DFT results

Q: What does PBEsol give for Ga2InB2N5 in I-4m2?
A: The volume is 10 Å³/atom.

Task: estimate the PBEsol result for K2CuAsCl6 in Fm-3m.
Answer: volume 24 Å³/atom

Task: estimate the PBE result for Mn2PAs in Pmc2_1 (biaxially strained by +1.5% in the (001) plane).
Answer: volume 13 Å³/atom

Q: What does LDA give for γ′-Co3Ta?
A: The volume is 11 Å³/atom.
Measurements on it find a volume of 12.36 Å³/atom (diffraction).

Task: estimate the PET-OMAD-S (machine-learned potential) result for Au2O3I in R-3m.
Answer: volume 17 Å³/atom

Task: estimate the MACE-MPA-0 (machine-learned potential) result for Al3PAs2 in P3m1.
Answer: volume 22 Å³/atom

Task: estimate the SevenNet-l3i5+D3(BJ) (machine-learned potential) result for Sc3In2AlN6 in Cm.
Answer: volume 11 Å³/atom

Task: estimate the PBEsol result for Ru2CeSi2 in I4/mmm (biaxially strained by -2% in the (100) plane).
Answer: volume 16 Å³/atom
As measured, unstrained Ru2CeSi2 (I4/mmm) has a volume of 17.15 Å³/atom (diffraction).